Relaxed structures from a DFT study of Ge on Zn's site in ZnSe (F-43m)

They can include metastable forms, forms that only their symmetry keeps from distorting, and reference structures, such as a clean host or a free molecule. Many lattices were held, and may come from another functional.

A supercell with the defect (1 Ge, 32 Se and 31 Zn atoms, charge +2), relaxed in r2SCAN:
64
Lattice="0 11.3337 0 -11.3337 0 0 0 0 11.3337" pbc="T T T"
Zn -5.668 5.665 0.001
Zn -0.001 5.665 0.001
Zn -5.668 11.332 0.001
Ge -0.001 11.332 0.001
Zn -2.879 2.876 0.072
Zn -8.458 8.455 0.072
Se -9.941 1.392 1.389
Se -4.265 1.418 1.415
Se -7.092 4.242 1.416
Se -1.416 4.267 1.416
Se -9.915 7.069 1.415
Se -4.239 7.095 1.416
Se -7.066 9.918 1.416
Se -1.389 9.944 1.389
Zn -5.672 2.842 2.845
Zn -8.492 5.662 2.845
Zn -2.845 5.67 2.845
Zn -5.664 8.488 2.845
Zn -2.879 0.069 2.879
Zn -0.072 2.876 2.879
Zn -11.265 8.455 2.879
Zn -8.458 11.262 2.879
Se -7.092 1.419 4.239
Se -9.915 4.242 4.239
Se -4.25 4.253 4.25
Se -1.416 7.094 4.239
Se -4.239 9.918 4.239
Se -1.416 1.418 4.265
Se -7.081 7.084 4.25
Se -9.915 9.918 4.264
Zn -8.491 2.842 5.664
Zn -2.845 2.842 5.672
Zn -5.668 5.665 5.668
Zn -0.001 5.665 5.668
Zn -8.492 8.489 5.672
Zn -2.845 8.488 5.664
Zn -5.668 11.332 5.668
Zn -0.001 11.332 5.668
Se -9.915 1.418 7.066
Se -4.24 1.419 7.092
Se -1.416 4.242 7.092
Se -7.081 4.253 7.081
Se -9.915 7.095 7.092
Se -4.25 7.084 7.081
Se -7.092 9.918 7.091
Se -1.416 9.918 7.066
Zn -8.458 0.069 8.457
Zn -5.664 2.843 8.492
Zn -11.264 2.876 8.457
Zn -8.491 5.669 8.491
Zn -2.845 5.662 8.492
Zn -5.672 8.489 8.491
Zn -0.072 8.455 8.457
Zn -2.879 11.262 8.457
Se -7.066 1.418 9.915
Se -1.389 1.392 9.941
Se -4.239 4.242 9.915
Se -9.915 4.267 9.915
Se -7.092 7.095 9.915
Se -1.415 7.069 9.915
Se -9.942 9.945 9.941
Se -4.265 9.918 9.915
Zn -8.457 2.876 11.264
Zn -2.879 8.455 11.264

A supercell with the defect (1 Ge, 108 Se and 107 Zn atoms, charge +2), relaxed in r2SCAN:
216
Lattice="0 17.0006 0 -17.0006 0 0 0 0 17.0006" pbc="T T T"
Zn -11.291 0 0
Zn -5.709 0 0
Ge -0.001 -0.001 0
Zn -8.5 2.844 0
Zn -5.668 5.668 0.002
Zn 0 5.709 0
Zn -14.157 8.5 0
Zn -8.5 8.5 0
Zn -2.844 8.5 0
Zn -11.333 11.332 0.002
Zn 0 11.291 0
Zn -8.5 14.156 0
Zn -2.885 2.885 0.081
Zn -14.116 14.116 0.082
Se -15.61 1.391 1.388
Se -9.908 1.42 1.42
Se -4.276 1.416 1.417
Se -12.765 4.236 1.419
Se -7.084 4.254 1.415
Se -1.416 4.277 1.416
Se -15.581 7.092 1.42
Se -9.92 7.08 1.415
Se -4.254 7.085 1.415
Se -12.747 9.916 1.415
Se -7.081 9.92 1.416
Se -1.42 9.909 1.42
Se -15.585 12.725 1.417
Se -9.916 12.747 1.415
Se -4.237 12.764 1.421
Se -12.724 15.584 1.416
Se -7.092 15.581 1.42
Se -1.391 15.61 1.391
Zn -8.5 0 2.844
Zn -11.322 2.833 2.833
Zn -14.168 5.679 2.833
Zn -8.502 5.672 2.836
Zn -11.328 8.498 2.836
Zn -5.673 8.502 2.836
Zn 0 8.5 2.844
Zn -8.499 11.328 2.836
Zn -2.834 11.321 2.834
Zn -5.68 14.167 2.834
Zn -2.886 0.079 2.886
Zn -5.692 2.852 2.853
Zn -0.081 2.885 2.885
Zn -2.852 5.692 2.853
Zn -14.148 11.309 2.853
Zn -16.921 14.115 2.886
Zn -11.309 14.148 2.853
Zn -14.116 16.92 2.885
Se -12.764 1.42 4.236
Se -15.58 4.236 4.236
Se -9.919 4.249 4.248
Se -12.752 7.081 4.248
Se -4.249 9.919 4.249
Se -7.082 12.752 4.249
Se -1.421 12.764 4.237
Se -4.237 15.58 4.237
Se -7.085 1.415 4.254
Se -1.416 1.416 4.276
Se -4.252 4.252 4.252
Se -7.085 7.084 4.25
Se -1.415 7.085 4.254
Se -15.585 9.916 4.254
Se -9.916 9.916 4.25
Se -12.748 12.748 4.252
Se -15.585 15.584 4.276
Se -9.916 15.585 4.254
Zn -5.669 0.002 5.669
Zn 0 0 5.71
Zn -14.167 2.833 5.678
Zn -8.502 2.836 5.673
Zn -2.852 2.852 5.691
Zn -11.333 5.668 5.668
Zn -5.673 5.673 5.673
Zn -0.002 5.668 5.669
Zn -14.164 8.498 5.673
Zn -8.501 8.5 5.671
Zn -2.837 8.502 5.673
Zn -16.999 11.332 5.669
Zn -11.328 11.327 5.673
Zn -5.669 11.332 5.669
Zn -14.148 14.147 5.691
Zn -8.499 14.164 5.673
Zn -2.834 14.167 5.679
Zn -11.333 16.999 5.669
Se -15.58 1.42 7.092
Se -9.92 1.416 7.08
Se -4.254 1.415 7.085
Se -12.752 4.249 7.081
Se -7.084 4.25 7.084
Se -1.415 4.254 7.085
Se -15.585 7.081 7.08
Se -9.918 7.083 7.083
Se -4.25 7.084 7.085
Se -12.75 9.916 7.084
Se -7.083 9.918 7.083
Se -1.416 9.92 7.081
Se -15.585 12.747 7.085
Se -9.916 12.75 7.085
Se -4.249 12.752 7.082
Se -12.747 15.585 7.084
Se -7.081 15.585 7.081
Se -1.42 15.58 7.092
Zn -14.157 0 8.5
Zn -8.5 0 8.5
Zn -2.844 0 8.501
Zn -11.328 2.836 8.498
Zn -5.673 2.836 8.502
Zn 0 2.844 8.5
Zn -14.164 5.673 8.498
Zn -8.5 5.67 8.5
Zn -2.836 5.672 8.502
Zn -11.33 8.5 8.5
Zn -5.671 8.5 8.501
Zn 0 8.5 8.5
Zn -14.164 11.328 8.502
Zn -8.501 11.33 8.501
Zn -2.837 11.328 8.499
Zn -11.328 14.164 8.502
Zn -5.673 14.164 8.499
Zn 0 14.156 8.5
Se -12.746 1.415 9.915
Se -7.08 1.416 9.92
Se -1.42 1.42 9.908
Se -4.248 4.249 9.919
Se -15.585 4.254 9.915
Se -9.916 4.251 9.916
Se -12.75 7.085 9.916
Se -7.083 7.083 9.918
Se -1.415 7.08 9.92
Se -15.585 9.92 9.92
Se -9.918 9.918 9.918
Se -4.25 9.916 9.916
Se -1.415 12.746 9.916
Se -12.752 12.752 9.919
Se -7.085 12.75 9.916
Se -15.58 15.581 9.908
Se -9.92 15.585 9.92
Se -4.254 15.585 9.916
Zn -11.332 0.002 11.332
Zn 0 0 11.291
Zn -8.498 2.837 11.328
Zn -2.833 2.833 11.322
Zn -14.147 2.853 11.309
Zn -16.998 5.668 11.332
Zn -11.327 5.673 11.327
Zn -5.668 5.668 11.332
Zn -14.164 8.502 11.328
Zn -8.5 8.5 11.33
Zn -2.836 8.498 11.328
Zn -11.333 11.332 11.332
Zn -5.673 11.327 11.328
Zn -0.002 11.332 11.332
Zn -2.853 14.147 11.309
Zn -14.168 14.167 11.322
Zn -8.502 14.164 11.328
Zn -5.669 16.998 11.332
Se -15.583 1.417 12.723
Se -9.915 1.415 12.746
Se -12.747 4.253 12.748
Se -15.585 7.085 12.746
Se -1.415 9.916 12.746
Se -4.252 12.748 12.748
Se -7.085 15.585 12.746
Se -1.416 15.584 12.723
Se -4.236 1.42 12.764
Se -7.081 4.249 12.752
Se -1.42 4.236 12.764
Se -9.916 7.085 12.75
Se -4.248 7.082 12.752
Se -12.752 9.92 12.752
Se -7.085 9.916 12.75
Se -15.58 12.765 12.764
Se -9.919 12.752 12.752
Se -12.764 15.581 12.764
Zn -14.116 0.081 14.115
Zn -16.919 2.885 14.115
Zn -11.308 2.853 14.148
Zn -14.147 5.692 14.147
Zn -2.852 11.309 14.148
Zn -5.692 14.148 14.148
Zn -0.081 14.116 14.116
Zn -2.885 16.92 14.115
Zn -8.5 0 14.157
Zn -5.679 2.833 14.168
Zn -8.498 5.673 14.164
Zn -2.833 5.679 14.168
Zn -11.328 8.502 14.164
Zn -5.673 8.498 14.165
Zn 0 8.5 14.157
Zn -14.167 11.322 14.168
Zn -8.502 11.328 14.165
Zn -11.322 14.167 14.168
Se -12.723 1.417 15.583
Se -7.092 1.42 15.581
Se -1.389 1.391 15.61
Se -4.236 4.236 15.581
Se -15.583 4.277 15.583
Se -9.915 4.254 15.585
Se -12.746 7.085 15.585
Se -7.08 7.08 15.585
Se -1.42 7.092 15.581
Se -15.58 9.909 15.581
Se -9.92 9.921 15.585
Se -4.254 9.916 15.585
Se -7.085 12.747 15.585
Se -1.416 12.725 15.584
Se -12.765 12.765 15.581
Se -15.61 15.612 15.61
Se -9.908 15.581 15.581
Se -4.276 15.584 15.584
Zn -14.116 2.885 16.918
Zn -2.886 14.115 16.92
Zn -11.332 5.668 16.998
Zn -5.669 11.332 16.998

A supercell with the defect (1 Ge, 32 Se and 31 Zn atoms, charge +2), relaxed in HSE06 with r2SCAN's correction to the forces for the k-mesh:
64
Lattice="0 11.401 0 -11.401 0 0 0 0 11.401" pbc="T T T"
Ge 0 0 0
Zn -5.702 5.699 0.002
Zn -0.001 5.698 0.001
Zn -5.702 11.399 0.001
Zn -2.898 2.895 0.076
Zn -8.506 8.504 0.076
Se -10.014 1.387 1.386
Se -4.292 1.427 1.424
Se -7.135 4.266 1.424
Se -1.425 4.294 1.425
Se -9.974 7.109 1.424
Se -4.262 7.139 1.422
Se -7.107 9.976 1.425
Se -1.383 10.018 1.383
Zn -2.896 0.074 2.895
Zn -5.707 2.86 2.862
Zn -0.076 2.895 2.897
Zn -8.541 5.694 2.862
Zn -2.862 5.706 2.862
Zn -11.327 8.505 2.895
Zn -5.695 8.539 2.862
Zn -8.506 11.325 2.897
Se -7.135 1.426 4.264
Se -1.424 1.427 4.291
Se -9.975 4.266 4.264
Se -4.275 4.278 4.275
Se -7.123 7.126 4.275
Se -1.423 7.139 4.262
Se -9.974 9.976 4.291
Se -4.262 9.978 4.262
Zn -8.542 2.859 5.697
Zn -2.862 2.86 5.707
Zn -5.702 5.698 5.702
Zn -0.002 5.699 5.701
Zn -8.541 8.539 5.707
Zn -2.863 8.539 5.695
Zn -5.701 11.399 5.701
Zn -0.002 11.399 5.702
Se -9.975 1.426 7.108
Se -4.264 1.426 7.135
Se -7.124 4.277 7.124
Se -1.424 4.266 7.135
Se -9.975 7.137 7.135
Se -4.275 7.126 7.123
Se -7.135 9.978 7.135
Se -1.425 9.976 7.107
Zn -8.507 0.073 8.507
Zn -11.328 2.894 8.506
Zn -5.697 2.859 8.542
Zn -8.542 5.704 8.542
Zn -2.863 5.694 8.54
Zn -5.707 8.538 8.54
Zn -0.076 8.504 8.506
Zn -2.897 11.325 8.506
Se -7.108 1.426 9.975
Se -1.386 1.387 10.014
Se -9.975 4.292 9.974
Se -4.264 4.266 9.975
Se -7.135 7.137 9.975
Se -1.424 7.109 9.974
Se -10.014 10.015 10.014
Se -4.292 9.976 9.974
Zn -8.506 2.894 11.328
Zn -2.896 8.505 11.326

A supercell with the defect (1 Ge, 32 Se and 31 Zn atoms, charge +2), relaxed in PBEsol with r2SCAN's correction to the forces for the k-mesh:
64
Lattice="0 11.2805 0 -11.2805 0 0 0 0 11.2805" pbc="T T T"
Zn -5.642 5.639 0
Zn -0.002 5.637 0.001
Zn -5.643 11.278 0.002
Ge -0.004 11.277 0.004
Zn -2.863 2.86 0.067
Zn -8.421 8.417 0.067
Se -9.88 1.401 1.396
Se -4.246 1.411 1.409
Se -7.057 4.224 1.411
Se -1.409 4.248 1.409
Se -9.869 7.035 1.409
Se -4.222 7.058 1.412
Se -7.033 9.871 1.409
Se -1.401 9.88 1.4
Zn -5.644 2.829 2.831
Zn -8.451 5.636 2.831
Zn -2.832 5.641 2.832
Zn -5.64 8.449 2.832
Zn -2.865 0.065 2.864
Zn -0.067 2.86 2.863
Zn -11.215 8.416 2.864
Zn -8.421 11.213 2.863
Se -7.057 1.414 4.22
Se -1.409 1.411 4.246
Se -9.866 4.224 4.22
Se -4.23 4.233 4.23
Se -7.048 7.05 4.231
Se -1.412 7.058 4.222
Se -9.869 9.871 4.245
Se -4.222 9.869 4.222
Zn -5.642 0 5.642
Zn -8.451 2.83 5.638
Zn -2.831 2.829 5.644
Zn -5.642 5.638 5.641
Zn 0 5.639 5.642
Zn -8.451 8.449 5.644
Zn -2.832 8.448 5.64
Zn -0.002 11.278 5.642
Se -9.868 1.412 7.03
Se -7.047 4.234 7.047
Se -4.231 7.05 7.048
Se -1.409 9.871 7.033
Se -4.22 1.414 7.057
Se -1.411 4.224 7.057
Se -9.867 7.061 7.056
Se -7.057 9.87 7.057
Zn -8.42 0.067 8.419
Zn -11.214 2.861 8.419
Zn -0.067 8.417 8.421
Zn -2.863 11.213 8.42
Zn -5.638 2.83 8.451
Zn -8.451 5.643 8.45
Zn -2.831 5.636 8.451
Zn -5.644 8.449 8.451
Se -7.031 1.413 9.868
Se -1.396 1.401 9.879
Se -9.868 4.25 9.867
Se -4.22 4.224 9.867
Se -1.409 7.035 9.869
Se -7.057 7.061 9.867
Se -9.88 9.885 9.88
Se -4.246 9.871 9.869
Zn -8.419 2.861 11.214
Zn -2.865 8.416 11.215
